Simulation summary

| compound | space group | case | lab value | method | result |
|---|---|---|---|---|---|
| orthorhombic B2PN | Amm2, no. 38 | - | - | mTASK | electron effective mass 0.40 electron masses |
| trigonal Ge3SSe5 | P31m, no. 157 | - | - | r²SCAN+D3(BJ) | shear modulus (Hill average) 23.15 GPa; Young's modulus (Hill average) 57.84 GPa; elastic constant C11 140.0 GPa; elastic constant C12 39.74 GPa; elastic constant C13 12.38 GPa |
| fergusonite LuNbO4 | C2/c | - | - | r²SCAN+SOC | theoretical smallest direct gap 4.150 eV |
| trigonal CsCdCoH6 | P312, no. 149 | at p = 3 GPa | - | MN12-L | electron effective mass 0.65 electron masses |
| rhombohedral Ag9Al5Cd | R3, no. 146 | - | - | r²SCAN+rVV10 | density of states within about 0.4 eV of the Fermi level 0.289 states/eV per atom |
| Ag2CdGeSe2Te2 | Fmm2 | - | - | r2SCAN | lattice constant a 8.573 Å; lattice constant b 8.823 Å; lattice constant c 12.38 Å; density 5.772 g/cm³; mean distance to the nearest neighbour 2.557 Å |
| triclinic Ag2CuPO4 | P1, no. 1 | uniaxial strain ∥ [001]: +0.8% | - | HSE06 | electron effective mass 0.64 electron masses |
| In4GaN5 | I-4 | - | Ga0.2In0.8N (alloy, P63mc): band gap 0.98 eV (film, 10 K, photoluminescence) | HISS | theoretical smallest direct gap 1.689 eV; hole mass (harmonic mean over directions) 0.310 m_e |
| tetragonal Mn2FePtNi2 | P4mm, no. 99 | - | - | PBEsol | magnetic moment 1.95 μB per atom |
| hexagonal MoS2 | P-6m2, no. 187 | (0001) biaxial strain, ε = +1.5% | - | r²SCAN+D3(BJ) | energy relative to the unstrained cell 6.746 meV/atom; mean in-plane stress, positive in tension 4.029 GPa |
| monoclinic ordered TlBr0.8I0.2 | C2/m, no. 12 | - | - | PET-MAD-S 1.6 (machine-learned potential) | volume 38.3 Å³ per atom |
| orthorhombic Ti2FeCo2 | Immm, no. 71 | uniaxial strain ∥ [001]: +1% | - | SevenNet-l3i5 (machine-learned potential) | energy relative to the unstrained cell 0.673 meV/atom; uniaxial stress, positive in tension 1.586 GPa |
| cubic GeF4 | I-43m, no. 217 | at p = 2 GPa | GeF4 (I-43m) at ambient pressure: volume 16.50 Å³/atom (diffraction) | CHGNet 0.3.0+D3(BJ) (machine-learned potential) | volume 14.3 Å³ per atom |
| cubic V2CrMn | Fm-3m, no. 225 | - | - | PBEsol | formation energy -0.22 eV per atom |
| orthorhombic TaCoSi | Pnma, no. 62 | - | - | PBEsol+DMFT | largest lasting moment of a d shell in the paramagnet 0.088 μB; largest instantaneous moment of a d shell 1.381 μB; mass enhancement of the quasiparticles 1.213 |
| tetragonal NdIrSb | I41md, no. 109 | - | - | r2SCAN | volume 24.3 Å³ per atom |